Calculated properties

Crystal & Space group & System & Method & Remark & Result & lab value \\
\hline
orthorhombic VCrO2Cl2 & Pmm2, #25 & freestanding sheet, 1L & LDA+U & doubtful & electron affinity 5.50 eV & - \\
MgP2SnS6 & - & freestanding sheet & DFT (PBEsol) & - & electron affinity 3.85 eV & - \\
monoclinic ordered Sn0.25Si0.5Ge0.25O2 & C2, #5 & - & SevenNet-l3i5 (machine-learned potential) & - & shear modulus (Hill average) 22.26 GPa; Young's modulus (Hill average) 43.73 GPa; highest zone-centre vibration of the computed cell 1045 cm⁻¹; energy of mixing from SiGeO4 and SnSiO4 in the C2221 structure 1.729 meV/atom; Poisson's ratio (Hill average) -0.018; longitudinal speed of sound in a polycrystal 3.702 km/s & - \\
B20 CoGe & P213, #198 & - & DFT (PBEsol) & doubtful: it includes the strain energy of another functional's geometry & formation energy -0.30 eV per atom & - \\
orthorhombic PtNi2 & Immm, #71 & - & DFT (PBEsol) & - & magnetic moment 0.58 μB per atom & - \\
tetragonal ordered LiZn0.5Cd0.5P & P-4m2, #115 & - & DFT (PBE) & - & shear modulus (Hill average) 42.47 GPa; Young's modulus (Hill average) 102.6 GPa; elastic constant C11 117.0 GPa; elastic constant C12 26.23 GPa & - \\
cubic LiPd2Sb & Fm-3m, #225 & (110) surface, film 4.5 angstroms in thickness & DFT (PBE) & - & density of states within about 0.2 eV of the Fermi level 0.491 states/eV per atom & - \\
monoclinic Ti6C5N & C2/m, #12 & S_C (site 1 of 3), 1/15 substitution & DFT-LDA & - & density of states within about 0.4 eV of the Fermi level 0.242 states/eV per atom & - \\
cubic KNaGeF6 & F-43m, #216 & (110) surface, film 11.7 angstroms in thickness & HSE06@PBE & - & theoretical band gap 7.58 eV & - \\
In4P3Sb & P3m1 & - & DFT (PBE) & - & theoretical gap between filled and empty levels 0.000 eV & - \\
In5PAs4 & I-4m2 & - & DFT (r2SCAN) & doubtful: the gap is so narrow that the bands may be inverted & electron effective mass 0.02 electron masses & - \\
trigonal Cd4Mg2S3Se3 & P-3m1, #164 & I_S (next to 6 Mg), 1/9 substitution & DFT (PBE) & - & lattice constant a 3.955 Å; lattice constant c 19.45 Å; mean distance from the doped site to its 6 nearest neighbours 3.017 Å; change in volume per atom 3.360 % & - \\
cubic CaF2 & Fm-3m, #225 & V_Ca[0], supercell size: 24 atoms & PBE+rVV10L & - & net spin moment of the cell 2 μB; largest spin moment on one atom 0.164 μB & - \\
monoclinic Ru2PtNi & Cm, #8 & (010) surface, film 8.0 angstroms in thickness & MACE-MPA-0 (machine-learned potential) & - & surface energy 2.44 J/m² & - \\
monoclinic MgTiO3 & C2/m, #12 & (100) surface, film 6.3 angstroms in thickness & DFT (PBE) & - & theoretical band gap 3.97 eV & bulk MgTiO3 (R-3): band gap = 3.7 eV (298 K) \\
trigonal ordered Zr0.5Ti0.5SSe & P-3m1, #164 & V_Se[0], supercell size: 24 atoms & PBE+D3(BJ) & doubtful & density of states within about 0.4 eV of the Fermi level 0.385 states/eV per atom & - \\
In2GaAl2P5 & R3m & (11-20) surface, 8.0 Å film & BLYP & doubtful: it includes the strain energy of another functional's geometry & surface energy 0.51 J/m² & - \\
tetragonal Fe2CoNi & P4/mmm, #123 & Zn_Co, 12.5% Zn doping & DFT (PBE) & - & density of states within about 0.4 eV of the Fermi level 1.093 states/eV per atom; spin polarisation near the Fermi level -70.86 %; net spin moment of the cell 60.92 μB; largest spin moment on one atom 2.739 μB & - \\
hexagonal NiSe & - & (10-10) surface, film 12.7 angstroms in thickness & DFT (r2SCAN) & - & density of states within about 0.2 eV of the Fermi level 0.610 states/eV per atom & - \\
rhombohedral LuBiAl2O6 & R3, #146 & - & SevenNet-0 (machine-learned potential) & - & transverse speed of sound in a polycrystal 3.223 km/s; elastic Debye temperature 482.4 K & - \\
tetragonal ordered Mg0.5Zn0.5F2 & P-421m, #113 & (100) surface, film 7.1 angstroms in thickness & DFT (PBEsol) & - & electron affinity 3.77 eV & - \\
monoclinic ordered YSc0.5Ga0.5AlN3 & C2, #5 & - & PET-OMat-S (machine-learned potential) & doubtful: the cell and its end members may not have kept one structure & energy of mixing from YScAlN3 and YGaAlN3 in the Imm2 structure 9.612 meV/atom & - \\
monoclinic ordered Al0.75Ga0.25N & Pm, #6 & - & DFT (PBE) & - & theoretical band gap 3.39 eV & Al0.75Ga0.25N (alloy, P63mc): band gap = 5.2 eV (film, doped, 295 K, photoluminescence) \\
ordered Hf0.5Zr0.5S2 & - & freestanding sheet & hybrid DFT (HSE06) & - & ionization energy 6.91 eV & - \\
trigonal In2AlP3 & P-3m1, #164 & V_In[0], 24-atom cell, chemical potentials of the pure elements & DFT (PBEsol) & - & formation energy 2.14 eV & - \\
cubic NiSi2 & Fm-3m, #225 & (111) surface, film 9.3 angstroms in thickness & rev-vdW-DF2 & - & work function 4.75 eV & NiSi2 (Fm-3m): work function = 5.03 eV \\
InAlO3 & P63/mmc & - & PBE+D3(BJ) & - & theoretical widest gap near the Fermi level 2.160 eV; theoretical gap between filled and empty levels 2.160 eV & - \\
tetragonal LaRu2P2 & I4/mmm, #139 & (101) surface, film 11.3 angstroms in thickness & DFT (PBEsol) & - & mean distance to the nearest neighbour 2.449 Å; distance between the film's outermost nuclei 10.20 Å; shortest distance between two atoms 2.230 Å & - \\
rhombohedral ordered KCl0.5Br0.5 & R-3m, #166 & V_Br[0], supercell size: 28 atoms & DFT (PBEsol) & - & net spin moment of the cell 1.003 μB; largest spin moment on one atom 0.009 μB & - \\
hcp Fe & - & (0001) surface, film 3.8 angstroms in thickness & DFT (PBEsol) & doubtful & surface energy 3.20 J/m² & Fe (phase not stated): mean surface energy = 1.95 J/m² (crystal-vapor) \\
monoclinic MnPS3 & C2/m, #12 & Zn_Mn, 1/6 substitution & rev-vdW-DF2 & - & substitution energy -0.15 eV & - \\
orthorhombic PdNiGe2 & Pmn21, #31 & (100) surface, film 5.3 angstroms in thickness & DFT-LDA & - & work function 4.68 eV & - \\